| Compound | Symmetry | Case | Method | Remark | Maximum zone-center phonon frequency (no LO-TO splitting) [cm^-1] | lab value |
|---|---|---|---|---|---|---|
| Rh3PdGa2 | P-3m1, trigonal | - | GGA-PBEsol | without LO-TO splitting | 255 | - |
| AgZn2AlTe4 | I-42m, tetragonal | - | rev-vdW-DF2 | without LO-TO splitting | 295 | - |
| InSbS3 | Cmc21, orthorhombic | - | PET-OMat-S+D3(BJ) (machine-learned potential) | without LO-TO splitting | 315 | - |
| Hg4Se3Te | R3m | +2.4% biaxial strain in the (11-20) plane | PET-MAD-S 1.6 (machine-learned potential) | without LO-TO splitting | 166 | - |
| tungsten trioxide | P-421m, tetragonal | -2.25% equibiaxial strain in (100) | PET-OMat-S (machine-learned potential) | doubtful; without LO-TO splitting | 995 | - |
| K2InH5 | P4/mmm | - | DFT-LDA | without LO-TO splitting | 1501 | - |
| Rb2OsO2F4 | C2/m | - | r2SCAN meta-GGA | without LO-TO splitting | 955 | - |
| wurtzite gallium nitride | P63mc, hexagonal | - | GGA-PBEsol | without LO-TO splitting | 678 | highest zone-centre phonon 692 cm⁻¹ (300 K, inelastic x-ray scattering) |
| Ru2Pt3 | R-3m, rhombohedral | +1.6% equibiaxial strain in (0001) | PET-OMat-S (machine-learned potential) | without LO-TO splitting | 244 | - |
| W3B2 | P4/mbm | - | GGA-PBEsol | without LO-TO splitting | 591 | - |
| calcium zinc oxysulfide | P63mc, hexagonal | - | SevenNet-0+D3(BJ) (machine-learned potential) | without LO-TO splitting | 578 | - |
| SnGe9 | Cm, monoclinic | - | r2SCAN meta-GGA | without LO-TO splitting | 288 | - |